Calculated properties

Task: estimate the GGA-PBE result for LaYTa2O8 in P2, No. 3 (-0.5% strain applied along the [010] axis).
Answer: lattice parameter a 5.249 Å, cell parameter along the b axis 5.642 Å, unit-cell edge length c 5.433 Å, crystallographic density D_x 7.458 g/cm³, average nearest-neighbor distance 2.005 Å and distance from lanthanum to the closest atom in its first coordination shell 2.404 Å

In the lab, SrSe (Fm-3m) at ambient pressure shows a smallest direct gap of 4.47 eV (single crystal, optical spectra).
Q: What does GGA-PBE give for NaCl-type SrSe (P = 1 GPa)?
A: The calculated E_g (direct) is 2.783 eV.

Task: estimate the GGA-PBEsol result for GaInO3 in P63/mmc, No. 194 (cell parameters taken from ScInO3).
Answer: m_e* 0.14 m₀

In the lab, unstrained SiC (4H, P63mc) shows a hole mass of 1 m_e (300 K).
Task: estimate the r2SCAN meta-GGA result for 10H-SiC in P3m1, No. 156 (uniaxial strain ∥ [1-100]: +2%, transverse dimensions constant).
Answer: hole eff. mass (directional harmonic avg.) 0.555 m₀, elastic strain energy 6.524 meV per atom and tension-positive uniaxial stress 10.09 GPa

Task: estimate the GGA-PBE result for CdZnO2 in Cm, No. 8 (remark: doubtful: the gap is so narrow that the bands may be crossed or inverted).
Answer: calculated electronic band gap 0.08 eV

Task: estimate the GGA-PBE result for NbVO5 in Cm, No. 8 (under biaxial strain of -1.2% in the (001) plane) (remark: doubtful).
Answer: hole eff. mass (directional harmonic avg.) 2.075 m₀

Task: estimate the PBE0 result for Ge2SbScTe5 in P3m1, No. 156 (+3.6% biaxial strain in (0001), no Poisson relaxation).
Answer: calculated E_g (direct) 1.246 eV

Q: What does PBE+D3(BJ) give for Sn4S7Se in Pm, No. 6 (+1.5% strain applied along the [100] axis)?
A: The volume per atom is 23.1 Å^3/atom.

Task: estimate the PBE+D3(BJ) result for LiNbO2 in P3m1, No. 156 (P = 2 GPa).
Answer: volumetric change -1.604 %

Task: estimate the GGA-PBEsol result for Al3SbAs2 in P3m1.
Answer: crystallographic density D_x 3.906 g/cm³, average nearest-neighbor distance 2.493 Å, lattice parameter a 4.131 Å, unit-cell edge length c 10.14 Å and mean bond length between the Sb site and its 4 nearest neighbours 2.612 Å

Task: estimate the PW91 result for Na2ZnVO4 in P-6m2, No. 187.
Answer: average DOS within approximately ±0.2 eV of the Fermi level 0.160 states/eV per atom

Q: What does GGA-PBE give for ZnCo3C in Pm-3m, No. 221?
A: The total magnetic moment per atom is 0.21 μB/atom.

Task: estimate the PBE0 result for CuBiO2 in P3m1, No. 156.
Answer: calculated electronic band gap 2.82 eV

Q: What does GGA-PBEsol give for Nb2CN in R-3m, No. 166?
A: The average DOS within approximately ±0.2 eV of the Fermi level is 0.314 states/eV per atom and the ⟨v_F⟩ is 7.193 10⁵ m/s.

Task: estimate the PBE+D3(BJ) result for BiSbSeTe2 in R3m (+0.75% biaxial strain in the (0001) plane).
Answer: elastic strain energy 0.695 meV per atom and mean in-plane stress σ_∥ (positive = tensile) 0.512 GPa

Task: estimate the GGA-PBEsol result for CuInSn2O6 in Pmm2, No. 25 (+1.2% strain applied along the [001] axis).
Answer: average DOS within approximately ±0.2 eV of the Fermi level 0.232 states/eV per atom, spin polarization near E_F -73.49 %, max. atomic spin moment m_s 0.175 μ_B, elastic strain energy 0.606 meV per atom and tension-positive uniaxial stress 1.126 GPa

Task: estimate the GGA-PBEsol result for KIn2CAs in P4mm, No. 99.
Answer: calculated electronic band gap 0.00 eV

Q: What does GGA-PBEsol give for CsScBr2Cl in P4/mmm (+2.25% biaxial strain in the (110) plane)?
A: The volume per atom is 29.8 Å^3/atom.

Task: estimate the r2SCAN meta-GGA result for Sc5InAlN7 in Cm, No. 8 (under biaxial strain of -0.8% in the (001) plane).
Answer: hole eff. mass (directional harmonic avg.) 0.574 m₀, elastic strain energy 2.326 meV per atom and mean in-plane stress σ_∥ (positive = tensile) -3.911 GPa

Q: What does PET-OMat-S (machine-learned potential) give for Cd3ZnS4 in P3m1 (on the lattice of Cd3ZnSe4) (remark: without LO-TO splitting)?
A: The highest-frequency Γ mode without LO–TO splitting is 256 cm-1.

Q: What does GGA-PBEsol give for Cs4BiTaCl12 in P-3m1?
A: The volume per atom is 32.7 Å^3/atom.

Q: What does PET-MAD-S 1.6+D3(BJ) (machine-learned potential) give for SnSSe in P3m1, No. 156 (cell parameters taken from GeSSe)?
A: The bulk modulus B is 74 GPa.

Task: estimate the r2SCAN meta-GGA result for CaAuBi in F-43m.
Answer: lowest q = 0 optical phonon frequency ν_opt (minus sign if imaginary) 83.89 cm-1

Q: What does SevenNet-l3i5 (machine-learned potential) give for W4VN5 in I4/m, No. 87?
A: The Hill shear modulus is 49.09 GPa, the modulus of elasticity (Hill average) is 139.4 GPa, the elastic tensor component C11 is 374.2 GPa, the elastic tensor component C12 is 202.8 GPa, the elastic tensor component C13 is 263.2 GPa and the elastic tensor component C33 is 466.0 GPa.